Q: What does DD-RSH-CAM give for cubic strontium aluminum niobate (space group Fm-3m, no. 225) (+3.6% uniaxial strain along [111])?
A: The calculated bandgap is 5.76 eV.

Q: What does DFT-r2SCAN give for monoclinic ordered SrMgZn$_{0.5}$Hg$_{1.5}$Si$_{2}$ (space group Cm, no. 8) (Cm order with 50% unlike pairs)?
A: The mean atomic volume is 22.0 A^3/atom.

Task: estimate the DFT-PBEsol result for orthorhombic Co$_{2}$Fe$_{5}$Ni (space group Cmm2, no. 35) (+2% uniaxial strain along [100]).
Answer: magnetic moment per atom 1.99 Bohr magnetons per atom

Q: What does DFT-PBEsol give for cubic AgW$_{3}$ (space group Fm-3m, no. 225) (remark: doubtful: the cell is unstable against strain in DFT)?
A: The single-crystal elastic constant C11 is 167.2 GPa, the single-crystal elastic constant C12 is 316.9 GPa and the single-crystal elastic constant C44 is 128.6 GPa.

Task: estimate the PET-OMat-S (machine-learned potential) result for tetragonal AlFe$_{3}$V$_{2}$ (space group P4/mmm, no. 123).
Answer: single-crystal elastic constant C44 98.54 GPa, ν$_{VRH}$ 0.287, polycrystalline longitudinal elastic wave velocity v$_{l}$ 6.652 km s⁻¹, polycrystalline transverse sound velocity 3.635 km s⁻¹ and θ$_{D}$^el 530.5 K

Q: What does SevenNet-0 (machine-learned potential) give for cubic BeCu$_{3}$O$_{4}$ (space group P-43m, no. 215) (remark: doubtful: the cell is unstable against strain in DFT)?
A: The G$_{H}$ is 29.81 GPa, the E$_{Hill}$ is 83.58 GPa, the single-crystal elastic constant C11 is 164.6 GPa, the single-crystal elastic constant C12 is 130.8 GPa, the single-crystal elastic constant C44 is 43.58 GPa and the ν$_{VRH}$ is 0.402.

Task: estimate the SCAN+rVV10 result for orthorhombic MgRh$_{3}$Y$_{3}$Zn$_{2}$ (space group Amm2, no. 38) (remark: doubtful: it includes the strain energy of another functional's geometry).
Answer: formation energy from the elements -0.77 eV per atom

When unstrained FeWO4 (P2/c) is measured, the ordered moment is 4.75 μB (for Fe, 30 K, neutron powder diffraction).
Q: What does DFT-PBEsol give for FeWO4 (space group P-1) (on the lattice of CuWO4)?
A: The average DOS within approximately ±0.4 eV of the Fermi level is 0.518 states/eV per atom, the spin polarization P close to the Fermi level is -99.18 % and the highest spin magnetic moment among all atomic sites is 3.551 μ_B.

Task: estimate the DFT (LDA) result for tetragonal CoIrOs$_{4}$Si$_{2}$ (space group P-4m2, no. 115) (on the lattice of Mo4IrCoSi2).
Answer: calculated bandgap 0.00 eV

Q: What does DFT-PBEsol give for CaFe2C2 (space group I4/mmm) (at 2 GPa)?
A: The mean atomic volume is 11.4 A^3/atom.

Q: What does rVV10 give for monoclinic GeMnTe$_{4}$ (space group C2/m, no. 12)?
A: The bulk modulus K is 41 GPa.

Q: What does DFT-PBEsol give for SiSeS (space group P2/m)?
A: The mean atomic volume is 18.5 A^3/atom.

Q: What does DFT-PBEsol give for h-Al$_{2}$Ti (+2.25% shear strain between [001] and [010])?
A: The average DOS within approximately ±0.2 eV of the Fermi level is 0.447 states/eV per atom, the E$_{strain}$ is 2.549 meV per atom and the shear stress is 2.343 GPa.

Task: estimate the DFT-HSE06 result for trigonal ordered Cs$_{1.5}$Rb$_{1.5}$Bi (space group P3m1, no. 156).
Answer: lattice parameter a 6.555 angstrom, c-axis lattice parameter 11.96 angstrom, density 4.003 g/cm³ and mean nearest-neighbor separation 3.872 angstrom

Task: estimate the DFT-r2SCAN result for triclinic AgCu$_{3}$Nb$_{4}$O$_{12}$ (space group P1, no. 1) (at 7.5 GPa).
Answer: m$_{e}$* 0.98 m₀

Task: estimate the HSE06+D3(BJ) result for monoclinic C$_{4}$H$_{4}$Br$_{2}$HgN$_{2}$ (space group C2/c, no. 15).
Answer: m$_{e}$* 2.05 m₀

Task: estimate the PBEsol+SOC result for orthorhombic CuKSe$_{3}$U (space group Cmcm, no. 63).
Answer: average DOS within approximately ±0.4 eV of the Fermi level 0.888 states/eV per atom, highest spin magnetic moment among all atomic sites 1.665 μ_B and maximum absolute site-resolved orbital moment m$_{orb}$ 2.301 μ_B

Task: estimate the DFT-r2SCAN result for trigonal AuBi$_{3}$CoCu (space group P-3m1, no. 164) (at 3 GPa).
Answer: average DOS within approximately ±0.4 eV of the Fermi level 0.573 states/eV per atom

Q: What does PET-OMat-S (machine-learned potential) give for Co6Pt2SiGe3 (space group P3m1) (remark: without LO-TO splitting)?
A: The highest-frequency Γ mode without LO–TO splitting is 349 cm⁻¹.

Q: What does HSE06+D3 give for triclinic C$_{3}$H$_{5}$N$_{9}$ (space group P-1, no. 2)?
A: The longest N–neighbour distance in the first coordination sphere is 1.438 angstrom.

Q: What does DFT-r2SCAN give for orthorhombic AsCoNi (space group Pnma, no. 62)?
A: The mean atomic volume is 12.0 A^3/atom.

Q: What does r2SCAN+D3(BJ)-ATM give for SrIn (space group Pm-3m)?
A: The average DOS within approximately ±0.2 eV of the Fermi level is 0.531 states/eV per atom, the mean magnitude of the group velocity on the Fermi surface is 8.236 10⁵ m/s and the energy per atom referenced to the R-3m structure is -100.8 meV per atom.

Task: estimate the PET-MAD-S 1.6 (machine-learned potential) result for tetragonal CdK$_{2}$SiTe$_{4}$ (space group I-42m, no. 121) (remark: without LO-TO splitting).
Answer: highest-frequency Γ mode without LO–TO splitting 336 cm⁻¹

Task: estimate the DFT-HSE06 result for monoclinic As$_{3}$GaIn$_{2}$ (space group C2/m, no. 12) (-2% biaxial strain in the (001) plane).
Answer: calculated bandgap 0.00 eV

Task: estimate the rVV10 result for rhombohedral ordered Zr$_{0.25}$Ti$_{0.75}$Se$_{2}$ (space group R-3m, no. 166).
Answer: mean atomic volume 24.1 A^3/atom

Q: What does DFT-r2SCAN give for MnF3 (space group Pm-3m)?
A: The bulk modulus K is 116 GPa.

Task: estimate the rev-vdW-DF2 result for cubic Cu$_{3}$Li (space group Pm-3m, no. 221) (on the lattice of AuCu3).
Answer: bulk modulus K 54 GPa

Measurements on Ca2ClFeO3 (P4/nmm) find an optical gap of 2.19 eV (from a direct-gap Tauc fit, at an unstated temperature, by optical absorption).
Task: estimate the DFT-PBEsol result for tetragonal Ca$_{2}$ClFeO$_{3}$ (space group P4/nmm, no. 129).
Answer: calculated bandgap 0.00 eV

Task: estimate the DFT-r2SCAN result for trigonal silver thiogallate (space group P3m1, no. 156) (-3% uniaxial strain along [11-20]) (remark: doubtful: the cells may differ in a second way, such as a distortion that only some of them made, so their differences needn't come from the stated change).
Answer: m$_{e}$* 0.50 m₀

Q: What does r2SCAN+D3(BJ) give for monoclinic C$_{13}$H$_{10}$N$_{4}$O$_{5}$ (space group C2, no. 5) (+3% biaxial strain in the (010) plane, other dimensions held) (remark: doubtful)?
A: The directionally averaged hole effective mass (harmonic mean) is 5.369 m₀.

Task: estimate the DFT (LDA) result for MoCo3 (space group Pmmn).
Answer: average DOS within approximately ±0.2 eV of the Fermi level 1.057 states/eV per atom, spin polarization P close to the Fermi level -10.15 % and highest spin magnetic moment among all atomic sites 0.468 μ_B

Q: What does DFT-PBEsol give for orthorhombic Mg$_{2}$O$_{3}$V (space group Immm, no. 71) (-1% uniaxial strain along [010])?
A: The mean atomic volume is 9.3 A^3/atom.